Simulation summary

Compound, Space group, Theory, Calculated band gap [eV], experiment
triclinic Cd2ZnGaSi2As5S, P1, HSEsol, 1.56, -
Be2SiO4, R-3, HSE06 hybrid DFT, 7.89, "band gap = 8.5 eV (single crystal, 300 K, estimate from VUV reflection and luminescence excitation spectra)"